1. CdHg3S2Te2 (R3m): r2SCAN meta-GGA calculated bandgap energy 0.0 eV
2. orthorhombic SrGaSi (Pmmm, #47): optPBE-vdW calculated bandgap energy 0.0 eV
3. TaAu3Al2 (P4/mmm): DFT-LDA calculated bandgap energy 0.0 eV
4. HP-Bi2O3 (P31c, #159), (0001) plane strained biaxially by -0.8%: r2SCAN meta-GGA calculated bandgap energy 2.1 eV [lab value: unstrained Bi2O3 (α, monoclinic, P21/c): band gap 2.85 eV]
5. orthorhombic CdHgZn3S5 (Imm2, #44), using the CdHgZn3Se5 cell parameters: HSE06 hybrid DFT calculated bandgap energy 1.7 eV
6. orthorhombic AgBiSF2 (Cmcm, #63): r2SCAN meta-GGA calculated bandgap energy 2.5 eV
7. tetragonal Ca2FeO2F2 (I4/mmm, #139): HSE06 hybrid DFT (remark: doubtful) calculated bandgap energy 1.6 eV
8. orthorhombic SrPdSiGe2 (Fmm2, #42): HSE06 hybrid DFT calculated bandgap energy 0.0 eV
9. orthorhombic ordered Hf0.5Zr0.5O2 (Pmn2_1, #31): AM05 calculated bandgap energy 3.0 eV
10. rhombohedral ordered In0.2Ga0.8Sb (R3m, #160), at 4.5 GPa: HSE06 hybrid DFT calculated bandgap energy 0.9 eV
11. orthorhombic K2PtS2 (Cmc2_1, #36): evGW0@r2SCAN calculated bandgap energy 3.0 eV
12. monoclinic SrS2 (C2/c, #15), using the CaS2 cell parameters: HSE06 hybrid DFT calculated bandgap energy 2.5 eV [lab value: SrS2 (C2/c): band gap 2.47 eV (nanostructure, diffuse reflectance)]
13. SrCdO2 (P3121): HSE06 hybrid DFT calculated bandgap energy 2.9 eV
14. tetragonal ZrTiAu (I4mm, #107), using the ZrTiPd cell parameters: HISS+SOC calculated bandgap energy 0.0 eV
15. tetragonal Ta3V3N4 (P4mm, #99): HSE06 hybrid DFT calculated bandgap energy 0.0 eV
16. hexagonal Cu3Rh (P6_3/mmc, #194): DFT (PBEsol) calculated bandgap energy 0.0 eV
17. tetragonal Ti3Pt3Ge2Pb (I-4m2, #119): r2SCAN meta-GGA calculated bandgap energy 1.0 eV
18. tetragonal BaAg2P2 (I4/mmm, #139), using the BaCu2P2 cell parameters: MS1 calculated bandgap energy 0.0 eV
19. monoclinic SrN3F (P2_1/m, #11): DD-r2SCANH calculated bandgap energy 7.6 eV
20. trigonal ZrPt2S2Se4 (P3m1, #156), [11-20], [1-100] shear strain component = +3%: HISS (remark: doubtful) calculated bandgap energy 0.3 eV
21. Ag2CdI4 (I-42m), -1.2% biaxial strain in the (100) plane: HSE06 hybrid DFT calculated bandgap energy 2.9 eV
22. tetragonal Y2SiMoO8 (I-4, #82), (001) plane strained biaxially by -1.2%: r2SCAN meta-GGA calculated bandgap energy 2.7 eV
23. CaTe (P63/mmc), +0.5% uniaxial strain along [1-100]: HSE06 hybrid DFT calculated bandgap energy 2.5 eV [lab value: unstrained CaTe (Fm-3m): optical gap 4.1 eV]
24. Na2InYIBr5 (P1): r2SCANh calculated bandgap energy 4.0 eV